* tetragonal VCrPd14 (space group #123), point defect Vac_{Pd}^0 (site 4 of 5), 32-atom cell: DFT-PBEsol DOS near EF (about ±0.4 eV) 1.189 states/eV per atom, spin polarization near the Fermi level 10.24 %, highest spin magnetic moment among all atomic sites 2.591 μ_B
* Ag2GeSbS4 (space group Pmn21), Bi substituting for Sb, 1 in 4: BEEF-vdW DOS near EF (about ±0.4 eV) 0.134 states/eV per atom
* L12 Fe3Ge: PBEsol+SOC DOS near EF (about ±0.4 eV) 0.941 states/eV per atom, highest spin magnetic moment among all atomic sites 2.111 μ_B, largest magnitude of the atomic orbital moment μL 0.054 μ_B; vs measured: ordered moment = 2.2 μB (for Fe, by magnetisation measurements)
* trigonal Ca2Au2PSb (space group #156), point defect S_{Sb}, 1 in 9: vdW-DF-C09 DOS near EF (about ±0.4 eV) 0.300 states/eV per atom
* LaScCu4 (space group P6/mmm), neutral H interstitial, 24-atom cell: r2SCAN+SOC DOS near EF (about ±0.4 eV) 0.652 states/eV per atom
* Pt2Pd4B (space group Fddd), neutral Pt vacancy, 28-atom cell: DFT (r2SCAN) DOS near EF (about ±0.4 eV) 0.858 states/eV per atom
* rhombohedral V6Ni7 (space group #166): DFT (r2SCAN) DOS near EF (about ±0.4 eV) 1.005 states/eV per atom, spin polarization near the Fermi level 12.56 %, highest spin magnetic moment among all atomic sites 1.631 μ_B
* La2Rh3Ge (space group R-3m), neutral La-on-Rh antisite, 24-atom cell: HSE12 DOS near EF (about ±0.4 eV) 0.389 states/eV per atom